DFT results

BiCsNa2(10-10) surface [P-3m1, #164], 9.7 Å slab
functional: DFT-HSE06
computed E_g: 0.2 eV

PdNi2Al3 [P4/mmm], (101) surface, 11.1 Å film
functional: r2SCAN+rVV10
computed E_g: 0.0 eV

CaNi3Sb2(100) surface [C2/m, #12], 7.1 Å slab
functional: TASK
computed E_g: 0.0 eV

CoPt2 [I4/mmm], (110) surface, 3.8 Å film
functional: DFT-HSE06
computed E_g: 0.0 eV

FePt3Cu4 [P-1]
functional: HISS
computed E_g: 0.0 eV

Al3Cu [R-3m, #166]
functional: optB86b-vdW
computed E_g: 0.0 eV

YSc2InN4 [Imma], (110) surface, 4.6 Å film
functional: DFT-HSE06
computed E_g: 2.1 eV

alpha-Ta2C [P-3m1]
functional: HSEsol
computed E_g: 0.0 eV
experiment: band gap = 0 eV (a metal, no gap)

C54 titanium digermanide(010) surface [Fddd, #70], 8.5 Å slab
functional: DFT-r2SCAN
computed E_g: 0.0 eV
experiment: bulk TiGe2 (Fddd): band gap = 0 eV (metallic, no gap)

ordered PdSe0.5S0.5 [P42, #77]
functional: DFT-HSE06
computed E_g: 0.5 eV

AsGaHf4N2(11-20) surface [P-6m2, #187], 6.6 Å slab
functional: r2SCAN+SOC
computed E_g: 0.0 eV

BiLu2O2, slab cut parallel to the (101) plane, slab thickness of about 7 Å, indexed in the ordered cell, Lu atoms nearest the surface replaced with Y
functional: DFT-r2SCAN
computed E_g: 0.0 eV

ordered Ga0.4Al0.6N [I4/mmm, #139]
functional: WC
computed E_g: 2.0 eV
experiment: Ga0.4Al0.6N (alloy, wurtzite, P63mc): band gap = 4.72 eV (film, 295 K, optical transmission)

Au2CaSrZn2(11-20) surface [P-3m1, #164], 9.0 Å slab
functional: DFT-r2SCAN
computed E_g: 0.0 eV

Ag2ZnSiS4 [Pmn21]
functional: DFT-HSE06
computed E_g: 2.6 eV
experiment: Ag2ZnSiS4 (monoclinic, Pc): band gap = 3.28 eV (direct)

YSI [Pmmn], sheet, 1 layer
functional: mTASK
computed E_g: 4.4 eV

Cd2Cs2OSe2(010) surface [C2/m, #12], 10.8 Å slab
functional: HISS+SOC
computed E_g: 2.9 eV

CaGa2In2(100) surface [I4/mmm, #139], 9.1 Å slab
functional: DFT-HSE06
computed E_g: 0.0 eV

Ni3Al [Pmmn], (100) surface, 8.1 Å film
functional: DFT-HSE06
computed E_g: 0.0 eV
experiment: bulk Ni3Al (Cu3Au type, Pm-3m): band gap = 0 eV (a metal, no gap)

AlCa2Zn3 [Cm, #8]
functional: DFT-HSE06
computed E_g: 0.0 eV

FeIr2 [C2/m], (100) surface, 18.6 Å film
functional: HSE12s
remark: not the ground state
computed E_g: 0.0 eV

monoclinic hafnium oxide
functional: DFT (LDA)
computed E_g: 3.9 eV
experiment: band gap = 5.7 eV (monoclinic)

GeP6Si2Zn3 [C2, #5]
functional: r2SCAN-L
computed E_g: 0.8 eV

Pb4S4SeSn [Imm2, #44]
functional: DFT-HSE06
computed E_g: 0.5 eV

AgBiSr(110) surface [F-43m, #216], 7.5 Å slab
functional: HISS+SOC
computed E_g: 0.8 eV

Br6CdMn2 [P-31m, #162], two-dimensional (2D) nanosheet, 2-layer slab
functional: r2SCAN+rVV10
computed E_g: 2.8 eV

Hf3Si(100) surface [I-4, #82], 10.8 Å slab
functional: DFT-HSE06
computed E_g: 0.0 eV

Ba2S3Sr, slab cut parallel to the (100) plane, t_film ≈ 11 Å, surface ∥ parent {110}_cubic, outermost Ba → Ca
functional: DFT-HSE06
computed E_g: 2.6 eV

CuRu2Ti3(101) surface [P4/mmm, #123], 8.7 Å slab
functional: HSEsol
computed E_g: 0.0 eV

S10SnW4 [Cm, #8]
functional: r2SCAN+D3(BJ)
remark: doubtful: the gap is so narrow that the bands may be crossed or inverted
computed E_g: 0.0 eV

Ba2Pt3Zn6(10-10) surface [P-62m, #189], 20.3 Å slab
functional: HISS
computed E_g: 0.0 eV

Au2GaSb(110) surface [I-42d, #122], 9.6 Å slab
functional: DFT-HSE06
computed E_g: 0.0 eV